Calculations on ordered Rb0.5Li0.5CdCl3 (C2/c) with r2SCAN+rVV10 yield a cell volume per atom of 29 A^3/atom.
With r2SCAN+U+rVV10, we obtain for GaTiSnCl6 (C2) a conduction-band effective mass of 12.00 m_e.
Calculations on La2AsN (P2/c) with r2SCAN+rVV10 yield a bandgap pressure coefficient αP of -53.8 meV/GPa, a calculated bandgap volume deformation potential αV of 2.83 eV, a calculated derivative of the smallest direct gap with respect to ln V of 2.63 eV and a bulk modulus of 52.6 GPa.
With r2SCAN meta-GGA, we obtain for LaPtGe (Imm2) a Drude plasma frequency of 2.84 eV, an rms band velocity at the Fermi level of 4.29 ×10⁵ m/s, a product of resistivity and mean free path of 30.3 ×10⁻¹⁶ Ω m², a ħω_p,min of 2.36 eV, a Drude plasma energy (maximum over directions) of 3.11 eV and a best-axis ρλ of 26.6 ×10⁻¹⁶ Ω m².
Calculations on HgI3 (C2) with r2SCAN+rVV10 yield a conduction-band effective mass of 0.54 m_e.
With r2SCAN+rVV10, we obtain for C10H8I3InO2 (P-1) an In 5s electron count per atom (filled states) of 1.0, a centroid of the occupied In 5s PDOS (E_VBM = 0) of -5.42 eV, an In 5p electron count per atom (filled states) of 1.5, a centroid of the occupied In 5p PDOS (E_VBM = 0) of -3.79 eV, a H 1s electron count per atom (filled states) of 0.7 and a centroid of the occupied H 1s PDOS (E_VBM = 0) of -5.90 eV.
With r2SCAN meta-GGA, we obtain for Hf2Si (dihafnium silicide) (Pnma) a real dielectric function ε1(633 nm) of 5.5 and an imaginary part of the dielectric constant at a wavelength of 633 nm of 22.
With r2SCAN+rVV10, we obtain for AgPd2F11 (Ibam) a cell volume per atom of 15 A^3/atom.
Calculations on IrAuIn4 (P4/mmm) with r2SCAN meta-GGA yield an avg. Bader vol. (Ir) of 25.6 Å³, an avg. Bader vol. (Au) of 26.6 Å³ and an avg. Bader vol. (In) of 20.5 Å³.
Calculations on IrPtIn2 (P4/mmm) with r2SCAN meta-GGA yield an Ir 5d partial density of states at the Fermi level per eV per Ir atom of 0.22, a Pt 5d partial density of states at the Fermi level per eV per Pt atom of 0.23, an In 5s partial density of states at the Fermi level per eV per In atom of 0.026 and an In 5p partial density of states at the Fermi level per eV per In atom of 0.16.
With r2SCAN meta-GGA, we obtain for MgTiAuIn (P4mm) a shortest Ti–Au bond length of 2.79 Å, a shortest Mg–Au bond length of 2.81 Å and a shortest Ti–In bond length of 3.03 Å.
With r2SCAN+U, we obtain for Mn3(PO4)2 (manganese(II) phosphate) (P2_1/c) a ΔEf of -2.4 eV/atom. Experimentally, Mn3(PO4)2 (phase not stated) has a formation enthalpy of -3116.7 kJ/mol, or -2.4848 eV/atom (298 K, crystalline).
Calculations on Li4Ba3As4 (Immm) with HSE06 hybrid DFT yield a calculated electronic band gap of 0.5 eV.
With r2SCAN meta-GGA, we obtain for CaMgSi2O6 (calcium magnesium metasilicate) (C2/c) a shear modulus of 44.3 GPa, a Young's modulus of 114 GPa, a ν of 0.28, a density of 2.88 g/cm^3, a bulk modulus of 73.2 GPa and an elastic anisotropy index Aᵁ of 3.6. In experiments on it, the shear modulus is 64.9 GPa (diopside, single crystal, 298 K, isotropic average), the Young's modulus is 160.3 GPa (diopside, isotropic mean value for mineral), the Poisson's ratio is 0.26 (diopside), the density is 3.3 g/cm³ (diopside, approximate value) and the bulk modulus is 104.1 GPa (monoclinic clinopyroxene, single crystal, 300 K, single-crystal XRD in diamond anvil cell).
With r2SCAN meta-GGA, we obtain for CoSn3 (P21/m) a Co-site μ_spin magnitude (incl. SOC) of 1.02 μ_B and a net spin magnetisation including spin-orbit coupling of 0.97 μB per formula unit.
With r2SCAN meta-GGA, we obtain for V4Mn5Al (P4/mmm) a cell volume per atom of 14 A^3/atom.